## monoclinic ZnSiO3 (C2/m)
MACE-MPA-0+D3(BJ) (machine-learned potential) results
remark: without LO-TO splitting
top zone-centre optical mode: 839 1/cm

## hexagonal InScS3 (P63/mmc)
SevenNet-0 (machine-learned potential) results
remark: without LO-TO splitting
top zone-centre optical mode: 335 1/cm

## cubic Li2IrCd (F-43m), at the lattice parameters of Li2IrGa
PBEsol results
remark: without LO-TO splitting
top zone-centre optical mode: 455 1/cm

## rhombohedral Li2HfTeO6 (R3)
MACE-MPA-0+D3(BJ) (machine-learned potential) results
remark: without LO-TO splitting
top zone-centre optical mode: 780 1/cm

## Ga2TeSe, 2D slab
r2SCAN results
remark: without LO-TO splitting
top zone-centre optical mode: 291 1/cm

## Mg2GeSiN4 (I-4), at 10 GPa
PBEsol results
remark: without LO-TO splitting
top zone-centre optical mode: 856 1/cm

## zincblende GaN (F-43m)
revPBE results
remark: without LO-TO splitting
top zone-centre optical mode: 547 1/cm
expt.: highest zone-centre phonon = 552 cm⁻¹

## tetragonal Ge2Si (I-4m2), +1% (001) biaxial strain
r2SCAN results
remark: without LO-TO splitting
top zone-centre optical mode: 403 1/cm

## rutile SnO2 (P42/mnm), +2.4% (110) biaxial strain, out-of-plane dimension fixed
PBEsol results
remark: without LO-TO splitting
top zone-centre optical mode: 684 1/cm
expt.: unstrained SnO2 (rutile, P42/mnm): highest zone-centre phonon = 782 cm⁻¹ (single crystal, B2g, Raman active)

## rhombohedral KO3Cl (R3m)
PBE results
remark: doubtful; without LO-TO splitting
top zone-centre optical mode: 878 1/cm
expt.: KO3Cl (P21/m): highest zone-centre phonon = 982 cm⁻¹ (Raman)

## monoclinic Sc2InAlN4 (P2/m)
MACE-MPA-0 (machine-learned potential) results
remark: without LO-TO splitting
top zone-centre optical mode: 612 1/cm

## rhombohedral LiAgCl2 (R-3m)
SevenNet-l3i5 (machine-learned potential) results
remark: without LO-TO splitting
top zone-centre optical mode: 253 1/cm